First-principles data

Formula & Symmetry & System & Functional & Remark & Result & measured \\
\hline
zircon-type LuPO$_4$ & I4$_1$/amd, tetragonal & - & DFT (PBEsol) & - & volume per atom 11.5 Å³/atom & volume = 11.45 Å³/atom (diffraction) \\
2H-SiC & P63mc & - & PBE0 & - & calculated lowest direct bandgap 5.810 eV & SiC (3C, F-43m): smallest direct gap = 6.0 eV (298 K) \\
CuPd & Pm$\bar{3}$m, cubic & in the unit cell of BePd & DFT (r2SCAN) & - & average electron speed at the Fermi level 4.539 10⁵ m/s; unscreened plasma energy averaged over polarisation directions 6.976 eV; bulk resistivity × MFP, directional mean 7.704 10⁻¹⁶ Ω m² & - \\
zincblende CdTe & - & - & DFT (PBEsol) & - & volume per atom 34.4 Å³/atom & volume = 34.01 Å³/atom (diffraction) \\
ordered Sn$_{0.5}$Ge$_{0.25}$Si$_{0.25}$ & P$\bar{4}$m2, tetragonal & (001) in-plane biaxial strain of +3.6%, no out-of-plane cell relaxation & DFT (r2SCAN) & - & mean nearest-neighbor separation 2.684 Å; shortest center-to-vertex distance in the Si coordination polyhedron 2.677 Å; longest Si–neighbour distance in the first coordination sphere 2.677 Å & - \\
ZrSiC$_2$ & P3m1, trigonal & uniaxially strained by +2.4% along [11$\bar{2}$0], zero transverse strain & rSCAN & - & calculated lowest direct bandgap 1.205 eV & - \\
ScCu2Al & Fm-3m & - & PET-OMAD-S (machine-learned potential) & - & polycrystalline longitudinal sound velocity 5.396 km s⁻¹; transverse sound velocity v$_t$ of the polycrystalline aggregate 2.803 km s⁻¹; elastic-constant Debye temperature T$_D$ 384.1 K & - \\
B2 ScAg & - & pressure: 10 GPa & PW91 & - & calculated energy gap 0.00 eV & - \\
bcc Ta & - & - & PET-OMat-S (machine-learned potential) & - & volume per atom 18.2 Å³/atom & volume = 18.01 Å³/atom (diffraction) \\
B2 RuAl & Pm-3m & -1% biaxial strain in the (001) plane & DFT (PBEsol) & - & phonon contribution to the basal-plane electrical resistivity at room temperature 6.513 μΩ cm; phonon-limited resistivity along the c axis at room temperature 6.500 μΩ cm; electron-phonon coupling constant λ 0.364; average distance an electron travels between collisions at room temperature 9.038 nm & unstrained RuAl (Pm-3m): resistivity = 14.3 μΩ cm (polycrystal, 300 K, van der Pauw) \\
L12 NbRh$_3$ & - & - & DFT (PBEsol) & - & C$_{44}$ 203.4 GPa; Poisson's ratio (Hill) 0.254; polycrystalline longitudinal sound velocity 6.572 km s⁻¹; transverse sound velocity v$_t$ of the polycrystalline aggregate 3.775 km s⁻¹; elastic-constant Debye temperature T$_D$ 515.5 K & - \\
NaGe$_2$ & P$\bar{3}$m1, trigonal & in the unit cell of SrGe$_2$ & PET-OMAD-S (machine-learned potential) & without LO-TO splitting & highest-frequency Γ mode without LO–TO splitting 229 cm⁻¹ & - \\
antifluorite Li$_2$S & - & biaxial ε$_∥$ = +1.2%, (111) plane & DFT (PBE) & - & direction-averaged hole mass m$_h$ (harmonic mean) 0.728 mₑ & - \\
MgZn$_2$Te$_3$ & I$\bar{4}$m2, tetragonal & - & PET-OMat-S (machine-learned potential) & - & mean phonon thermal conductivity κ$_{ph}$ at a temperature of 300 K 11.18 W m⁻¹ K⁻¹; in-plane (⊥ c) lattice thermal conductivity at room temperature 12.56 W m⁻¹ K⁻¹; Tr(κ$_L$)/3 at room temperature with zero isotopic mass variance 11.52 W m⁻¹ K⁻¹ & - \\
Ti$_3$AlB & Pm$\bar{3}$m, cubic & - & DFT (PBEsol) & - & volume per atom 15.2 Å³/atom & - \\
B2NP & P3m1 & at 1.5 GPa & GFN1-xTB (tight binding) & - & volume per atom 8.9 Å³/atom & - \\